Computed values

rev-vdW-DF2 run on WMoSe3Te (space group P3m1, no. 156), vanadium-for-molybdenum substitution, 1/4 substitution finished: substitution energy = 0.1 eV
r²SCAN run on Ti2SeS (space group Imm2), neutral H interstitial, 32-atom cell finished: density of states within about 0.4 eV of the Fermi energy = 0.300 states/eV per atom
PBE run on MnO2 (space group P42nm, no. 102) finished: max. atomic spin moment ms = 2.513 μ_B; vs measured: MnO2 (rutile, P42/mnm): ordered moment 2.34 μB (for Mn, neutron scattering)
PBE run on Ba2PtH6 (space group Cmce, no. 64), (110) slab, d_slab = 8.2 Å finished: electron affinity χ = 1.7 eV
LDA run on TaMoSe4 (space group P-6m2), Fe substituting for Ta, 1 in 4 (remark: doubtful: it includes the strain energy of another functional's geometry) finished: substitution energy = 1.1 eV
PET-OMat-S (machine-learned potential) run on Co2Ta3Nb3S12 (space group P321, no. 150) finished: compression modulus = 80 GPa
LDA run on Ag2CuSn (space group Pmm2, no. 25), gold-for-copper substitution, with 12.5% gold finished: density of states within about 0.4 eV of the Fermi energy = 0.267 states/eV per atom
PBEsol run on Cu2SeBr (space group R3m, no. 160), (11-20) slab, d_slab = 5.8 Å finished: computed band gap = 0.0 eV
SevenNet-0 (machine-learned potential) run on PtNiSi2 (space group Pmn21, no. 31), (100) slab, d_slab = 5.2 Å finished: specific surface energy = 1.1 J/m^2
r²SCAN run on Ga7AlAs8 (space group Pm, no. 6), neutral arsenic monovacancy (site 5 of 6), periodic cell with 32 atoms finished: mean radial shift ⟨Δr⟩ of the defect's first neighbours (negative if inward) = -0.189 angstrom, max. displacement of host atoms = 0.709 angstrom
r²SCAN run on LuScSi2O7 (space group C2, no. 5), calcium-for-scandium substitution, 1/4 substitution (remark: doubtful: it includes the strain energy of another functional's geometry) finished: substitution energy = 4.1 eV
PBEsol run on B2 ScRu (space group Pm-3m, no. 221) finished: a-axis lattice constant = 3.167 angstrom, density = 7.635 g/cm^3, average nearest-neighbour interatomic distance = 2.743 angstrom, mean bond length at the Ru site for 8-fold coordination = 2.743 angstrom; vs measured: a = 3.203 Å (CsCl type), density 7.4 g/cm³ (B2)